Simulation summary

Crystal & Space group & Case & Method & Remark & Calculated direct band gap [eV] & lab value \\
\hline
Hg$_3$Zn$_2$Se$_2$Te$_3$(010) surface & Cm, No. 8 & 6.5 Å thick & HSE06 & - & 1.803 & - \\
SrGeF$_6$ (strontium hexafluorogermanate) & Fm-3m, No. 225 & (110) face, 5.9 Å thick & HSE06 & - & 7.555 & - \\
Ga$_4$AlP$_3$Sb$_2$(010) surface & Cm, No. 8 & 8.1 Å thick & optPBE-vdW & - & 1.203 & - \\
LiO$_2$ (lithium superoxide) & Pbca, No. 61 & (001) face, 11.0 Å thick & vdW-DF3-opt1 & - & 0.370 & - \\
In2O3 & C2/m & (001) surface, 6.6 Å film & r²SCAN & - & 1.554 & bulk In2O3 (cubic bixbyite, Ia-3): band gap = 2.7 eV (single crystal, photoemission) \\
CsBH$_4$ (cesium tetrahydroborate) & - & (001) film, ca. 14 Å thick, in the ordered crystal's own setting, outermost H sites occupied by Cl & r²SCAN & - & 1.732 & - \\
Sr2PdO4 & Pbam & (010) surface, 9.8 Å film & HISS+SOC & - & 3.076 & - \\
NaBi$_2$NbO$_6$(010) surface & P2$_1$/c, No. 14 & 6.0 Å thick & GAM & - & 3.170 & - \\
YTlGeBr$_6$ & - & (11-20) film, ca. 14 Å thick, in the ordered crystal's own setting, outermost Br sites occupied by I & HSE06 & - & 3.863 & - \\
LiCaGaF$_6$(11-20) surface & P312, No. 149 & 7.6 Å thick & sX-LDA & - & 7.547 & - \\
CuHgSI(100) surface & Pna2$_1$, No. 33 & 10.6 Å thick & PBEsol & - & 0.950 & - \\
Pb$_5$S$_2$SeTe$_2$(010) surface & Imm2, No. 44 & 12.4 Å thick & mTASK & - & 2.241 & - \\
In$_6$PSb$_5$ & C2, No. 5 & - & HSE06 & - & 0.322 & - \\
SrPdF6 & R-3m & (11-20) surface, 3.6 Å film & PBEsol & - & 2.062 & - \\
Sn$_2$PtSe$_6$ & R-3, No. 148 & sheet, layer count 1 & rev-vdW-DF2 & doubtful: two programs disagree under rev-vdW-DF2 & 1.481 & - \\
Cs$_2$SnBr$_4$I$_2$(101) surface & I4/mmm, No. 139 & 12.8 Å thick & HSE06 & - & 2.178 & Cs2SnBr4I2 (alloy, Fm-3m): optical gap = 1.63 eV (film, UV-vis-NIR absorption edge) \\